Calculated properties

Within r²SCAN+SOC, L12 niobium trialuminide is found to have a volume of 15.6 Å³ per atom.
NbRu2Ge in Fm-3m was studied in optB88-vdW, where its volume equals 15.1 Å³ per atom.
Within optB88-vdW, ordered CaSe0.8Te0.2 in I4/m is found to have a volume of 27.5 Å³ per atom.
Within HSE06, MoWV4 in F-43m is found to have a volume of 13.9 Å³ per atom.
SnZnCdSe4 in I-4 (+1% biaxial strain in the (001) plane) was studied in PBEsol+D3(BJ), where its volume equals 25.4 Å³ per atom.
ordered Ga0.5Al0.5P in P-4m2 was studied in MACE-MPA-0 (machine-learned potential), where its volume equals 20.8 Å³ per atom.
CoMgGe in P4/nmm was studied in LDA, where its volume equals 14.7 Å³ per atom.
When Sb2Te3 (R-3m) is measured, the volume is 31.24 Å³/atom (diffraction). Sb2Te3 (diantimony tritelluride) in Pnma was studied in r²SCAN+D3(BJ), where its volume equals 33.6 Å³ per atom.
ordered Si0.5Sn0.5 in P3m1 (-1.2% biaxial strain in the (10-10) plane) was studied in GFN1-xTB (tight binding), where its volume equals 26.6 Å³ per atom.
Within PET-OMAD-S (machine-learned potential), Sn3Ge3Se3STe2 in Cm is found to have a volume of 25.4 Å³ per atom.
Experiment gives unstrained Sb2O3 (Fd-3m) a volume of 17.10 Å³/atom (diffraction). Within rVV10, Sb2O3 (antimony sesquioxide) in P21/c (-1.2% biaxial strain in the (010) plane) is found to have a volume of 16.7 Å³ per atom.
chalcopyrite CuBSe2 in I-42d (-4.5% biaxial strain in the (100) plane) was studied in vdW-DF-cx, where its volume equals 16.6 Å³ per atom.
Within r2SCAN, Hg2Cd4S4TeSe in P1 (+4.5% biaxial strain in the (001) plane) is found to have a volume of 29.0 Å³ per atom.
InCuPt2 in Fm-3m was studied in SCAN+rVV10, where its volume equals 15.1 Å³ per atom.
In3Sc2Os in P4/mmm was studied in r2SCAN, where its volume equals 22.1 Å³ per atom.
Within PBEsol, Sc4CNO2 in I4/mmm is found to have a volume of 11.2 Å³ per atom.